Computed values

## Ni3Fe2Mn2 (No. 160)
GGA-PBEsol results
length of lattice vector a: 2.436 Å
cell parameter along the c axis: 42.28 Å
crystal density: 9.115 g/cm^3
average distance from each atom to its closest neighbor: 2.412 Å
shortest Fe–neighbor distance in the first coordination shell: 2.358 Å
maximum first-shell bond length around iron: 2.507 Å

## SnPb5S5Se (No. 6)
HSE results
length of lattice vector a: 7.353 Å
b: 4.224 Å
cell parameter along the c axis: 10.38 Å
crystal density: 7.184 g/cm^3
average distance from each atom to its closest neighbor: 2.872 Å
lattice angle β of the conventional cell: 90.33 deg

## Al3Ga4P3Sb4 (No. 160), (0001)-plane biaxial strain: +1.6%
r²SCAN results
length of lattice vector a: 4.214 Å
cell parameter along the c axis: 70.70 Å
crystal density: 4.306 g/cm^3
average distance from each atom to its closest neighbor: 2.489 Å
shortest Sb–neighbor distance in the first coordination shell: 2.610 Å
maximum first-shell bond length around antimony: 2.675 Å

## TaSeS (No. 166)
rev-vdW-DF2 results
length of lattice vector a: 3.401 Å
cell parameter along the c axis: 74.38 Å
crystal density: 7.807 g/cm^3
average distance from each atom to its closest neighbor: 2.540 Å

## C6FI2N3O6 (No. 5), P = 2 GPa
HSE06+D3 results
length of lattice vector a: 10.37 Å
b: 8.455 Å
cell parameter along the c axis: 6.092 Å
crystal density: 3.061 g/cm^3
average distance from each atom to its closest neighbor: 1.370 Å
maximum first-shell bond length around carbon: 1.469 Å

## InCuAg2S4 (No. 121), (001)-plane biaxial strain: -0.8%
r²SCAN results
length of lattice vector a: 5.417 Å
cell parameter along the c axis: 11.89 Å
crystal density: 4.972 g/cm^3
average distance from each atom to its closest neighbor: 2.342 Å
shortest Ag–neighbor distance in the first coordination shell: 2.488 Å
maximum first-shell bond length around silver: 2.488 Å

## ZnS (P63mc)
r²SCAN results
length of lattice vector a: 3.810 Å
cell parameter along the c axis: 49.77 Å
crystal density: 4.138 g/cm^3
average distance from each atom to its closest neighbor: 2.333 Å
shortest Zn–neighbor distance in the first coordination shell: 2.332 Å
maximum first-shell bond length around zinc: 2.338 Å
expt.: a = 3.82, c = 50.08 Å (16-layer polytype, diffraction); ZnS (phase not stated): density = 4.088 g/cm³ (single crystal, 300 K)

## Rh3IrAl4 (P4/mmm), +2% biaxial strain in the (110) plane
r²SCAN results
length of lattice vector a: 2.988 Å
cell parameter along the c axis: 12.18 Å
crystal density: 9.305 g/cm^3
average distance from each atom to its closest neighbor: 2.571 Å
shortest Al–neighbor distance in the first coordination shell: 2.568 Å
maximum first-shell bond length around aluminum: 2.645 Å

## In4Ti2Ca (No. 139)
r²SCAN results
length of lattice vector a: 7.402 Å
cell parameter along the c axis: 5.654 Å
crystal density: 6.379 g/cm^3
average distance from each atom to its closest neighbor: 2.959 Å

## C14H12O8S4 (No. 2), P = 4.5 GPa
r2SCAN+D3(BJ) results
length of lattice vector a: 6.637 Å
b: 6.626 Å
cell parameter along the c axis: 8.255 Å
crystal density: 2.134 g/cm^3
average distance from each atom to its closest neighbor: 1.247 Å
shortest S–neighbor distance in the first coordination shell: 1.731 Å
expt.: C14H12O8S4 (P-1): a = 6.867, b = 7.878, c = 8.434 Å (single crystal, 100 K, single-crystal X-ray diffraction, on the paper's own axes)

## In3GaS4 (Cm), -1% biaxial strain in the (100) plane
r2SCAN+D3(BJ) results
length of lattice vector a: 16.34 Å
b: 3.753 Å
cell parameter along the c axis: 6.531 Å
crystal density: 4.539 g/cm^3
average distance from each atom to its closest neighbor: 2.436 Å
shortest In–neighbor distance in the first coordination shell: 2.483 Å

## Si3As4 (No. 215), -1.5% axial strain in the [111] direction
r²SCAN results
length of lattice vector a: 5.310 Å
crystal density: 4.260 g/cm^3
average distance from each atom to its closest neighbor: 2.383 Å
shortest As–neighbor distance in the first coordination shell: 2.380 Å
maximum first-shell bond length around arsenic: 2.401 Å
mean transverse normal strain: 0.259 %

## Pd6SbTe2 (No. 107)
r²SCAN results
length of lattice vector a: 4.125 Å
cell parameter along the c axis: 20.30 Å
crystal density: 9.768 g/cm^3
average distance from each atom to its closest neighbor: 2.700 Å
shortest Pd–neighbor distance in the first coordination shell: 2.614 Å
maximum first-shell bond length around palladium: 2.929 Å

## Ag3Cl5 (C2/m), +3% uniaxial strain along [010]
r²SCAN results
length of lattice vector a: 11.19 Å
b: 6.284 Å
cell parameter along the c axis: 7.896 Å
crystal density: 4.190 g/cm^3
average distance from each atom to its closest neighbor: 2.456 Å
shortest Ag–neighbor distance in the first coordination shell: 2.447 Å

## BiSbSeTe2 (No. 5)
GGA-PBEsol results
length of lattice vector a: 10.86 Å
b: 7.815 Å
cell parameter along the c axis: 7.475 Å
crystal density: 7.239 g/cm^3
average distance from each atom to its closest neighbor: 2.826 Å
lattice angle β of the conventional cell: 105.8 deg

## FeRhSr2Si2 (No. 115)
GGA-PBEsol results
length of lattice vector a: 4.062 Å
cell parameter along the c axis: 8.360 Å
crystal density: 4.698 g/cm^3
average distance from each atom to its closest neighbor: 2.614 Å

## caesium lead bromide (No. 127), -1% axial strain in the [001] direction
HSE results
length of lattice vector a: 8.298 Å
cell parameter along the c axis: 5.974 Å
crystal density: 4.682 g/cm^3
average distance from each atom to its closest neighbor: 3.148 Å
shortest Cs–neighbor distance in the first coordination shell: 3.744 Å
maximum first-shell bond length around cesium: 4.149 Å
expt.: unstrained CsPbBr3 (orthorhombic, Pnma): density = 4.86 g/cm³

## LiBGeO4 (No. 82)
GGA-PBEsol results
length of lattice vector a: 4.513 Å
cell parameter along the c axis: 6.900 Å
crystal density: 3.649 g/cm^3
average distance from each atom to its closest neighbor: 1.591 Å
shortest Li–neighbor distance in the first coordination shell: 1.987 Å
maximum first-shell bond length around lithium: 1.987 Å
expt.: a = 4.501, c = 6.898 Å

## mu-Co7Mo6, +1.6% axial strain in the [0001] direction
r²SCAN results
length of lattice vector a: 4.735 Å
cell parameter along the c axis: 25.96 Å
crystal density: 9.763 g/cm^3
average distance from each atom to its closest neighbor: 2.477 Å
shortest Co–neighbor distance in the first coordination shell: 2.344 Å
maximum first-shell bond length around cobalt: 2.841 Å
expt.: unstrained Co7Mo6 (W6Fe7 type (D8_5), R-3m): a = 4.767, c = 25.65 Å (ideal composition, hexagonal axes, X-ray diffraction)

## SnCuCl3 (No. 6)
HSE results
length of lattice vector a: 5.990 Å
b: 4.151 Å
cell parameter along the c axis: 6.079 Å
crystal density: 3.253 g/cm^3
average distance from each atom to its closest neighbor: 2.396 Å
lattice angle β of the conventional cell: 102.9 deg

## CdCaBaSb2 (No. 36)
HSE results
length of lattice vector a: 4.758 Å
b: 18.80 Å
cell parameter along the c axis: 7.476 Å
crystal density: 5.296 g/cm^3
average distance from each atom to its closest neighbor: 3.075 Å
shortest Ca–neighbor distance in the first coordination shell: 3.178 Å

## Co3Ru3MoTa (No. 115)
r²SCAN results
length of lattice vector a: 3.741 Å
cell parameter along the c axis: 7.410 Å
crystal density: 12.12 g/cm^3
average distance from each atom to its closest neighbor: 2.630 Å
shortest Ta–neighbor distance in the first coordination shell: 2.627 Å
maximum first-shell bond length around tantalum: 2.645 Å

## silver(I) dicyanamide (No. 62), P = 2 GPa
r²SCAN results
length of lattice vector a: 16.02 Å
b: 3.327 Å
cell parameter along the c axis: 5.954 Å
crystal density: 3.639 g/cm^3
average distance from each atom to its closest neighbor: 1.341 Å
shortest C–neighbor distance in the first coordination shell: 1.170 Å
expt.: AgC2N3 (Pnma): a = 16.133, b = 3.612, c = 5.983 Å (diffraction, on the paper's own axes)

## PtIr2 (No. 164)
GGA-PBEsol results
length of lattice vector a: 2.731 Å
cell parameter along the c axis: 6.684 Å
crystal density: 22.28 g/cm^3
average distance from each atom to its closest neighbor: 2.686 Å